formula, symmetry, case, method, result, experiment
Zn3Al2Sn3N8, Pc, -, r2SCAN+rVV10, volume per atom 12.5 Å^3/atom, -
(001)-oriented LiV6Cu7 surface, C2/m, -, RPBE, E_ads(O) from RPBE 0.44 eV; RPBE Ead(CO) -0.85 eV; difference in adsorption energy (O minus CO) calculated with the RPBE functional 1.29 eV, -
FeAl2Si, P63/mmc, "(10-11) surface, no spin", DFT-r2SCAN, surface energy 1.50 J/m², -
Ti2ZnSb3, R3m, -, DFT-r2SCAN, density ρ 6.08 g cm⁻³; energy relative to competing phases 118 meV/atom; atomization energy per atom 3.37 eV/atom; density of states at the Fermi level 0.39 per eV per atom, -
Ba4Cu3O6(O2), Cmcm, -, r2SCAN+U+rVV10, formation energy from the elements -1.97 eV/atom, -
CsRbGaAlSe4, C2, -, DFT-r2SCAN, volume per atom 33.6 Å^3/atom, -
(0001)-oriented TaNb2Ge2C2 surface, P63/mmc, -, DFT-r2SCAN, WF 5.57 eV, -
NaCu3Hf2O6, C2/m, -, "the study of doping limits (r2SCAN, against HSE06's band edges)", n-type pinning energy below the CBM 1.85 eV, -
VPt4, I4/m, -, DFT-PBEsol, density ρ 19.01 g cm⁻³; energy relative to competing phases 28 meV/atom; density of states at the Fermi level 1.21 per eV per atom, -
tantalum mononitride, P63/mmc, -, DFT-r2SCAN, volume per atom 10.6 Å^3/atom, volume 9.89 Å³/atom (diffraction)
YAlAs2, I-42d, -, HSE06+D3, formation energy from the elements -0.88 eV/atom, -
(0001)-oriented ZrMo3N6 surface, P63/mcm, -, DFT-r2SCAN, WF 7.27 eV, -